DFT results

Bi2GeO5 (Cmc2_1) was studied in a photodiode's simulation (drift-diffusion, with HSE06's gap and AMSET on r²SCAN's bands), where its photodiode f_3dB equals 1.20 GHz, its efficiency-bandwidth product equals 1.20 GHz, its photocurrent density at saturation equals 211.5 A/cm² and its QE at 193 nm equals 100 %.

Within HSE06 hybrid DFT, alpha-PbO2-type SnO2 is found to have a mean atomic volume of 12 Å^3/atom. In experiments on SnO2 (P42/mnm), the volume is 11.92 Å³/atom (diffraction).

BiZnO3 (R3) was studied in AMSET without the carriers' screening of phonons (r²SCAN's bands fitted to HSE06's, with spin-orbit coupling), where its μ_e (AMSET, 900 K) equals 3 cm²/(V s), its peak n-type thermoelectric power factor S²σ at 900 K from AMSET equals 3.5 μW/(cm K²), its AMSET thermopower at n = 10¹⁹ cm⁻³ and T = 900 K equals -419 uV/K, its maximum figure of merit zT under electron doping at 900 K using an assumed lattice thermal conductivity equals 0.25, its second-best-axis μ_n at 900 K computed with AMSET equals 3 cm²/(V s) and its 1/τ_POP (electrons, pure crystal, 900 K) equals 501.3 per ps.

Lu2WO6 (P2/c) was studied in Boltzmann equation in r²SCAN, where its Wigner coherence term as a fraction of the total lattice thermal conductivity at 300 K (r2SCAN, Boltzmann transport) equals 9.70 %, its r2SCAN anisotropy ratio (max/min) of the lattice thermal conductivity κ_L at 300 K equals 1.3, its r2SCAN phonon thermal conductivity κ_ph in the direction of poorest heat conduction at 300 K equals 4.37 W m⁻¹ K⁻¹, its mode-averaged phonon linewidth normalized by frequency at 300 K with the r2SCAN meta-GGA equals 2.0 % and its κ_l,avg (300 K, phonon BTE, r2SCAN) equals 5.08 W m⁻¹ K⁻¹.

Within r²SCAN+rVV10, wurtzite CdTe (P63mc) is found to have an aa component of the lattice thermal conductivity tensor at 300 K (BTE with r2SCAN force constants) of 3.78 W m⁻¹ K⁻¹, a lattice contribution to the thermal conductivity along b at 300 K (Boltzmann transport, r2SCAN meta-GGA) of 3.78 W m⁻¹ K⁻¹, a c-axis lattice thermal conductivity at 300 K from the Boltzmann transport equation with r2SCAN of 4.04 W m⁻¹ K⁻¹, a Λ at κ_cum/κ_L = 0.5 (r2SCAN phonon BTE, 300 K) of 83.3 nm, a κ_L (avg., isotopically pure, 300 K, r2SCAN-BTE) of 3.91 W m⁻¹ K⁻¹ and a proportion of heat-carrying phonon scattering due to four-phonon interactions in an r2SCAN BTE calculation at 300 K of 37.1 %. In experiments on CdTe (F-43m), the thermal conductivity is 6.28 W/(m K). In experiments on CdTe (sphalerite, F-43m), the thermal conductivity is 5.85 W/(m K) (300 K).

Sm6MgGe2S14 (P3) was studied in r2SCAN meta-GGA (remark: without LO-TO splitting), where its top zone-centre optical mode equals 437 cm-1.

4H-SiC (P6_3mc) was studied in r2SCAN meta-GGA, where its mass per unit volume equals 3.23 g/cm^3, its decomposition energy (negative if stable) equals -294 meV per atom and its cohesion energy equals 6.44 eV atom⁻¹. Experimentally, it has a density of 3.18 g/cm³ (4-layer polytype, ceramic, sintered, mixed 4H/6H, powder with 0.38 wt% O). Experimentally, SiC (phase not stated) has a cohesive energy of 6.15 eV per atom.

Mn3SnC (Pm-3m) (j: 0.3, double counting: fixed, bands: r2scan, kelvin: 600) was studied in r²SCAN+DMFT at 600 K with J = 0.3 eV and a fixed double counting, paramagnetic, with an assumed rate for phonons (remark: with mostly assumed scattering), where its DMFT resistivity in the paramagnetic state at 600 K equals 141 μΩ-cm.

half-Heusler MgCuSn was studied in r2SCAN meta-GGA, where its mean atomic volume equals 20 Å^3/atom. Measurements on it find a volume of 20.09 Å³/atom (diffraction).

the (111) V3Re surface (Fm-3m) was studied in r2SCAN meta-GGA, where its WF equals 3.8 eV.

half-Heusler TaFeSb was studied in r2SCAN meta-GGA, where its computed bandgap energy equals 1.1 eV. In the lab, it shows a band gap of 0.53 eV (room-temperature FTIR reflectance).

Y3P2Se (C2/m) (spin-orbit: if heavy) was studied in r2SCAN meta-GGA, where its electrical resistivity of a square nanowire 8 nm wide at 300 K (r2SCAN, with any SOC correction) equals 42.5 μΩ-cm.